At the GGA-PBEsol level, a (0001) film of Co3Zn2Ge2 (about 13 Å thick (on the ordered crystal's own axes)) shows a density of states within about 0.2 eV of the Fermi level of 0.623 states/eV per atom.
At the rVV10 level, Ge2Bi2S5 (P-3m1) shows a formation energy of -0.44 eV/atom.
At the HSE level, the (110) surface of Ca5Ag (P4/mmm) (10.7 Å film) (remark: doubtful: it includes the strain energy of another functional's geometry) shows a surface energy of 0.50 J/m2.
According to HSE, neutral antisite Mg on the Ga sublattice (MgGa) in GaMgS4Y (Imma, no. 74) (28-atom cell) has a calculated widest gap near the Fermi level of 1.601 eV and a calculated gap between filled and empty levels of 0.000 eV.
According to r²SCAN, Co2GeHf3Si2 (Cmc21, no. 36) has a mean distance from Ge to its 9 nearest neighbours of 2.608 Å.
According to GGA-PBEsol, the (110) surface of AuNi3Zn2 (P4/mmm, no. 123) (7.9 Å film) has a work function of 4.94 eV.
According to HSE, strontium disulfide (C2/c, no. 15) has a calculated widest gap near the Fermi level of 2.524 eV and a calculated gap between filled and empty levels of 2.524 eV. In the lab, SrS2 (C2/c) shows a band gap of 2.47 eV (nanostructure, diffuse reflectance).
According to r²SCAN, CrLiSe2 (R-3m, no. 166) has a mean electron effective mass of 0.82 m_e.
According to HSE, a Zr-for-Mg substitution (ZrMg) in B3 magnesium telluride (1 in 16) has a lattice constant a of 6.483 Å, a mean distance from the doped site to its 4 nearest neighbours of 2.899 Å and a change in volume per atom of 0.922 %.
According to HSE, ordered RuAs1.5P0.5 (Pm, no. 6) (remark: doubtful: the k-points may have missed a band edge, or a crossing of bands) has a calculated widest gap near the Fermi level of 0.915 eV and a calculated gap between filled and empty levels of 0.915 eV.
At the r²SCAN level, a neutral Ag-on-Ir antisite in IrCo3Ag3Cu (P-4m2) (32-atom cell, from the pure elements) (remark: doubtful: it includes the strain energy of another functional's geometry) shows a formation energy of -0.61 eV.
According to HSEsol, the (100) surface of AgF2Na (C2/m, no. 12) (10.9 Å film) has an ionization energy of 6.90 eV.